How well do first-principles methods describe FeB-type ZrSi?

### Resistivity at 300 K
| source | value | notes |
|---|---|---|
| expt. | 49.4 μΩ cm | B27 |
| phonons alone in r2SCAN, at 300 K | 19.72 μΩ cm | calculated |
| PBEsol | 19.1 μΩ cm | calculated |
| r²SCAN | 19.77 μΩ cm | calculated |

### Band gap
| source | value | notes |
|---|---|---|
| expt. | 0 eV | B27, metallic, no gap |
| r²SCAN | 0.00 eV | calculated |
| TM | 0.00 eV | calculated |
| HSE06 | 0.00 eV | calculated |
| BLYP | 0.00 eV | calculated |
| optB88-vdW | 0.00 eV | calculated |
| PBE | 0.00 eV | calculated |
| MS-PBEl | 0.00 eV | calculated |
| SG4 | 0.00 eV | calculated |
| AM05 | 0.00 eV | calculated |
| r2SCAN+rVV10 | 0.00 eV | calculated |
| LDA | 0.00 eV | calculated |
| WC | 0.00 eV | calculated |
| PBEsol | 0.00 eV | calculated |
| optPBE-vdW | 0.00 eV | calculated |

### Volume
| source | value | notes |
|---|---|---|
| expt. | 17.41 Å³/atom | diffraction |
| PBEsol | 17.3 Å³/atom | calculated |
| WC | 17.41 Å³/atom | calculated |
| PET-OMAD-S (machine-learned potential) | 17.29 Å³/atom | calculated |
| vdW-DF2 | 18.67 Å³/atom | calculated |
| LDA | 16.92 Å³/atom | calculated |
| HSE06 | 17.49 Å³/atom | calculated |
| PBE | 17.76 Å³/atom | calculated |
| SCAN | 17.65 Å³/atom | calculated |
| PBE+D2 | 17.32 Å³/atom | calculated |
| r2SCAN+SOC | 17.66 Å³/atom | calculated |
| PET-MAD (a learned potential that was trained on r2SCAN), at its own relaxed structure and not DFT's | 17.7 Å³/atom | calculated |
| r²SCAN | 17.66 Å³/atom | calculated |
| PBE0 | 17.46 Å³/atom | calculated |
| MACE-MPA-0 (a learned potential that was trained on PBE), at its own relaxed structure and not DFT's | 17.61 Å³/atom | calculated |

### Density
| source | value | notes |
|---|---|---|
| expt. | 5.65 g/cm³ | FeB type, x-ray |
| expt. | 5.56 g/cm³ | B27 orthorhombic |
| expt. | 5.69 g/cm³ | B27, calculated from X-ray cell |
| r²SCAN | 5.61 g/cm³ | calculated |
| PBEsol | 5.723 g/cm³ | calculated |
| r2SCAN+rVV10 | 5.64 g/cm³ | calculated |
| LDA | 5.855 g/cm³ | calculated |
| PBE | 5.577 g/cm³ | calculated |

### Formation energy
| source | value | notes |
|---|---|---|
| expt. | -37 kcal/mol, or -0.802 eV/atom | formation enthalpy, FeB type, 298 K |
| expt. | -35 kcal/mol, or -0.759 eV/atom | formation enthalpy, B27 orthorhombic |
| expt. | -35.3 kcal/mol, or -0.765 eV/atom | formation enthalpy, B27, 298 K |
| PBE+D3 | -1.04 eV/atom | calculated |
| r²SCAN | -0.98 eV/atom | calculated |
| PBE0 | -1.041 eV/atom | calculated |
| PET-MAD-S 1.6 (machine-learned potential) | -0.997 eV/atom | calculated |
| r2SCAN+SOC | -0.989 eV/atom | calculated |
| PBEsol | -1.026 eV/atom | calculated |
| LDA | -1.028 eV/atom | calculated |
| PBE | -0.945 eV/atom | calculated |
| rev-vdW-DF2 | -0.947 eV/atom | calculated |
| rVV10 | -0.83 eV/atom | calculated |
| r2SCAN+D4 | -0.998 eV/atom | calculated |
| HSE06+D3 | -1.156 eV/atom | calculated |
| HSE06 | -1.037 eV/atom | calculated |
| optB88-vdW | -0.873 eV/atom | calculated |